TlCdRhCl$_6$ (P312, trigonal)
functional: SCAN+rVV10
average volume per atom: 27.5 Å³/atom

Y3HfZn4 (P4/mmm)
functional: GGA-PBEsol
average volume per atom: 20.6 Å³/atom

TiMoAlN (P-6m2, hexagonal)
functional: GGA-PBEsol
average volume per atom: 12.9 Å³/atom

germanium monoxide (GeO) (Pmn2$_1$, orthorhombic)
functional: rev-vdW-DF2
average volume per atom: 16.0 Å³/atom

NiAs-type IrSn (P63/mmc)
functional: r2SCAN+SOC
average volume per atom: 19.5 Å³/atom
experiment: volume 19.05 Å³/atom (diffraction)

SrHg$_3$Ga (I4mm, tetragonal), -0.75% strain applied along the [100] axis
functional: HSE
average volume per atom: 25.6 Å³/atom

CsRb2LaI6 (R3)
functional: rev-vdW-DF2
average volume per atom: 54.5 Å³/atom

Zr3S2Se4 (R3), +2% uniaxial strain along [0001]
functional: PET-OMat-S+D3(BJ) (machine-learned potential)
average volume per atom: 24.0 Å³/atom

FrCsPb$_2$F$_6$ (Fm-3m, cubic)
functional: GGA-PBEsol
average volume per atom: 22.4 Å³/atom

Y$_2$O$_2$BrI (P4mm, tetragonal)
functional: MACE-MPA-0+D3(BJ) (machine-learned potential)
remark: doubtful: it relaxed to a cell whose proportions differ from the given one's by over 8%
average volume per atom: 20.8 Å³/atom

LaAs$_2$P (Pm, monoclinic)
functional: PET-OMat-S (machine-learned potential)
average volume per atom: 23.9 Å³/atom

Ag$_2$Zn$_5$Al (I4/mmm, tetragonal)
functional: GGA-PBEsol
average volume per atom: 14.9 Å³/atom

NiMn (R-3m, rhombohedral)
functional: r2SCAN+rVV10
average volume per atom: 12.0 Å³/atom
experiment: NiMn (P4/mmm): volume 11.89 Å³/atom (diffraction)

InAl$_3$Sb$_2$As$_2$ (Cm, monoclinic)
functional: r²SCAN
average volume per atom: 27.4 Å³/atom

Ca$_2$In$_4$SO$_7$ (R3m, rhombohedral)
functional: GGA-PBEsol
average volume per atom: 15.0 Å³/atom

SnPb$_5$S$_6$ (P-31m, trigonal)
functional: r²SCAN
average volume per atom: 26.6 Å³/atom